{"compound": "Au2Ag3Zn6", "system": "film with its surfaces parallel to the (001) planes, ≈10-Å-thick layer with the outermost Au substituted by Hg, indices in the ordered crystal's lattice basis", "method": "DFT (PBEsol)", "work function [eV]": 4.49}
{"compound": "Y3NiZn2", "space_group": "P2/m", "method": "vdW-DF-cx", "average DOS within approximately ±0.4 eV of the Fermi level [states/eV per atom]": 0.705}
{"compound": "CrS2", "space_group": "R3m", "system": "neutral Cr vacancy, 48-atom cell, S-rich", "method": "TM", "remark": "doubtful: it includes the strain energy of another functional's geometry", "formation enthalpy [eV]": 3.42}
{"compound": "TeO2", "space_group": "Fdd2, #43", "method": "OFR2", "remark": "doubtful: it includes the strain energy of another functional's geometry", "enthalpy of formation [eV atom⁻¹]": -0.99, "experiment": "TeO2 (P43212): formation enthalpy -322.7 kJ/mol (298.15 K)"}
{"compound": "BeZnS2", "space_group": "Pmn21, #31", "system": "(010) surface, film 14.5 angstroms in thickness", "method": "HSE12s", "calculated band gap Eg [eV]": 3.95}
{"compound": "InGa3P3Sb", "space_group": "Pm", "method": "DFT (PBEsol)", "Debye temperature from elastic constants [K]": 324.0}
{"compound": "CoPtNi2Al2", "space_group": "P4mm", "system": "(110) surface, 8.0 Å film", "method": "SOGGA", "average DOS within approximately ±0.2 eV of the Fermi level [states/eV per atom]": 0.790, "spin polarization ratio near the Fermi energy [%]": -29.59, "highest spin magnetic moment among all atomic sites [μB]": 1.288}
{"compound": "Cs2AgCuO4", "space_group": "Amm2, #38", "system": "(010) surface, film 13.0 angstroms in thickness", "method": "r2SCAN+rVV10", "calculated band gap Eg [eV]": 1.03}
{"compound": "CuSnBiSe3", "space_group": "P21/m, #11", "method": "DFT (PBEsol)", "calculated band gap Eg [eV]": 0.51}
{"compound": "K3Ag3Sb2", "space_group": "R-3m, #166", "method": "DFT (PBEsol)", "enthalpy of formation [eV atom⁻¹]": -0.31}
{"compound": "CaPt3Al2", "space_group": "P6/mmm, #191", "system": "substitutional scandium impurity at the calcium site, x_Sc = 16.7%", "method": "HSE06 hybrid DFT", "average DOS within approximately ±0.4 eV of the Fermi level [states/eV per atom]": 0.250}
{"compound": "Mg4La2IrRh", "space_group": "Amm2, #38", "system": "substitutional lithium impurity at the magnesium site (next to 2 Ir, 5 La, 4 Mg and 1 Rh), 1 out of 12", "method": "r2SCAN meta-GGA", "substitution energy E_sub [eV]": 0.45}
{"compound": "Ti3Al", "space_group": "I4/mmm, #139", "method": "PET-MAD-S 1.6 (machine-learned potential)", "atomic volume [Å³/atom]": 16.6, "experiment": "Ti3Al (P63/mmc): volume 16.72 Å³/atom (300 K, diffraction)"}
{"compound": "Cd2HgTe3", "space_group": "P-4m2", "system": "neutral Te vacancy (site 2 of 3), 24-atom cell", "method": "r2SCAN meta-GGA", "average outward breathing displacement of the defect's nearest neighbours [Å]": -0.195, "greatest distance moved by any host atom [Å]": 2.075}
{"compound": "CaPd3Au2", "space_group": "P6/mmm", "system": "Pt substituting for Pd, 11.1% Pt", "method": "DFT (PBEsol)", "average DOS within approximately ±0.4 eV of the Fermi level [states/eV per atom]": 0.561}
{"compound": "half-Heusler ZrPdGe", "system": "(110) surface, film 4.3 angstroms in thickness", "method": "DFT (PBEsol)", "calculated direct gap Eg,dir [eV]": 0.407}
{"compound": "AlSnO3", "space_group": "P-31m, #162", "system": "(10-11) surface, film 10.8 angstroms in thickness", "method": "r2SCAN+D3(BJ)-ATM", "E_surf [J/m²]": 1.69}
{"compound": "CdO", "system": "film with its surfaces parallel to the (101) planes, ca. 10 Å thick, outermost cadmium exchanged for magnesium", "method": "HSE06 hybrid DFT", "calculated band gap Eg [eV]": 2.29}
{"compound": "Fe5Pt4Pd", "space_group": "P4/mmm, #123", "system": "(101) surface, film 10.6 angstroms in thickness", "method": "PET-OMat-S (machine-learned potential)", "E_surf [J/m²]": 2.11}
{"compound": "SrYO", "space_group": "C2/m, #12", "system": "(110) surface, film 7.8 angstroms in thickness", "method": "r2SCAN meta-GGA", "work function [eV]": 2.54}
{"compound": "HfTiGe", "space_group": "I4/mmm, #139", "system": "neutral interstitial boron atom, 30-atom cell, chemical potentials of the pure elements", "method": "r2SCAN meta-GGA", "formation enthalpy [eV]": -0.39}
{"compound": "TiRu5Si4", "space_group": "P4/mmm, #123", "system": "(110) surface, film 4.2 angstroms in thickness", "method": "DFT (PBEsol)", "work function [eV]": 4.75}
{"compound": "LaScZn2", "space_group": "P4/mmm, #123", "system": "(110) surface, film 7.3 angstroms in thickness", "method": "AM05", "average DOS within approximately ±0.2 eV of the Fermi level [states/eV per atom]": 1.060}
{"compound": "WN", "space_group": "I41md, #109", "method": "HSE06 hybrid DFT", "calculated band gap Eg [eV]": 0.00}